crystal; space group; case; method; remark; result; observed
cubic perovskite YAlO3; Pm-3m; -; MACE-MPA-0 (machine-learned potential); -; bulk modulus B0 191 GPa; YAlO3 (GdFeO3-type perovskite, Pnma): bulk modulus = 192 GPa (isothermal, from high-pressure compression)
tetragonal LaVO4; I41/amd; -; PBE+U; -; average volume per atom 15.6 Å³/atom; LaVO4 (P21/c): volume = 13.91 Å³/atom (diffraction)
ScPtZn; Cmcm; -; r2SCAN+rVV10; -; average volume per atom 16.9 Å³/atom; -
As2CaCoNi; I-4m2; -; DFT (r2SCAN); -; magnetic moment 0.33 μB/atom; -
bcc sodium; -; -; r2SCAN+D3(BJ); -; "electronic DOS in a window of about ±0.2 eV centered on the Fermi energy 0.428 states/eV per atom; average Fermi velocity 11.24 10⁵ m/s"; -
ordered YSc0.5In0.5N2; C2/m; uniaxial strain ε = -2.4% along [001]; DFT-PBEsol; -; "E_strain 6.538 meV/atom; uniaxial stress (tension positive) -6.694 GPa"; -
AgAuS; Cmcm; -0.75% biaxial strain in the (001) plane; DFT-PBEsol; -; computed VBM–CBM gap 0.38 eV; -
InN4Sc2Y; I4/mmm; -; mBJ; -; harmonic mean of the directional hole effective masses 0.612 mₑ; -
GaHgInTe4; I-4; ε_biax = +2.25% in the (001) plane, all other strains zero; PET-OMAD-S (machine-learned potential); -; "E_strain 5.037 meV/atom; average of the two in-plane principal stresses (tension taken as positive) 1.024 GPa"; -
GaO3Sc; R3c; -; MACE-MPA-0 (machine-learned potential); -; average volume per atom 11.0 Å³/atom; -
Al2Si2Sr; P-3m1; external pressure of 3 GPa; LAK; -; electronic DOS in a window of about ±0.2 eV centered on the Fermi energy 0.047 states/eV per atom; -
L12 Ag3Au; -; -; WC; -; "polycrystalline Poisson's ratio ν (Hill average) 0.376; vL (polycrystal) 3.740 km/s; transverse acoustic velocity vT in polycrystalline form 1.665 km/s; Debye temperature (elastic) 217.8 K"; -
ordered Ge0.25Si0.75; Pmm2; external pressure of 4 GPa; DFT (r2SCAN); -; harmonic mean of the directional hole effective masses 0.198 mₑ; -
S8Sn3Zr; R-3m; -; DFT (LDA); -; computed minimum direct energy gap 0.419 eV; -
NiPd2Si6; P-3m1; -; PET-OMat-S (machine-learned potential); "doubtful: it relaxed to a cell whose proportions differ from the given one's by over 8%; without LO-TO splitting"; highest optical phonon frequency at Γ 326 cm-1; -
Fe3Pd2Re3; Amm2; -; MACE-MPA-0 (machine-learned potential); without LO-TO splitting; highest optical phonon frequency at Γ 197 cm-1; -
CaHg3; Pm-3m; -; r2SCAN+rVV10; -; "electronic DOS in a window of about ±0.2 eV centered on the Fermi energy 0.455 states/eV per atom; average Fermi velocity 8.824 10⁵ m/s"; -
CoNiRu; P2_1/m; -; DFT-PBE; -; "electronic DOS in a window of about ±0.2 eV centered on the Fermi energy 1.445 states/eV per atom; spin polarization near EF -16.56 %; maximum local spin moment 1.066 μB"; -
NTaV; P4/nmm; -; PET-OMAD-S (machine-learned potential); -; enthalpy of formation -1.02 eV per atom; -
ordered Sc0.2Ga0.4Al0.4N; P1; -; DFT-PBEsol; -; harmonic mean of the directional hole effective masses 0.554 mₑ; -
InGaTe2; I222; +1% biaxial strain in the (010) plane; MACE-MPA-0 (machine-learned potential); -; "E_strain 0.870 meV/atom; average of the two in-plane principal stresses (tension taken as positive) 0.442 GPa"; -
ordered TlGaS0.75Se1.25; P3m1; +2% equibiaxial strain in (0001); r2SCAN+D3(BJ); doubtful: the gap is so narrow that the bands may be crossed or inverted; computed minimum direct energy gap 0.040 eV; -
Al2FeLa3O9; P4/mmm; -; DFT (LDA); doubtful: it includes the strain energy of another functional's geometry; enthalpy of formation -3.31 eV per atom; -
MoMn4BP; Cmc21; -; DFT-PBE; -; "unit-cell parameter a 10.25 angstrom; unit-cell edge length b 7.969 angstrom; cell length c 7.596 angstrom"; -
AuCuAl4; Cccm; -1.2% uniaxial strain along [100]; DFT-PBE; -; "electronic DOS in a window of about ±0.4 eV centered on the Fermi energy 0.349 states/eV per atom; E_strain 0.525 meV/atom; uniaxial stress (tension positive) -1.584 GPa"; -
MgO3Zn2; P-3m1; external pressure of 6 GPa; DFT-PBE; -; ΔV/V0 -3.398 %; -
cubic strontium nickel tungstate; -; -0.8% equibiaxial strain in (111); DFT-PBEsol; -; magnetic moment 0.20 μB/atom; -
CdHg3Br8; P-42m; -2% biaxial strain in the (001) plane; PBE0@PBE; -; computed VBM–CBM gap 3.37 eV; -
IrMn3N; Pm-3m; ε_biax = +1% in the (001) plane, all other strains zero; DFT-PBEsol; doubtful; "mean nearest-neighbour distance 2.020 angstrom; minimum first-shell distance around Mn 1.856 angstrom; d_max from Mn to its first coordination shell 1.875 angstrom"; -
CCr2Li2S; P4mm; -; DFT-PBEsol; -; magnetic moment 0.08 μB/atom; -
Cu2BrI; R3m; -; DFT-PBEsol; without LO-TO splitting; highest optical phonon frequency at Γ 170 cm-1; -
As3BiGa3In; Amm2; external pressure of 1 GPa; SevenNet-0 (machine-learned potential); -; average volume per atom 26.9 Å³/atom; -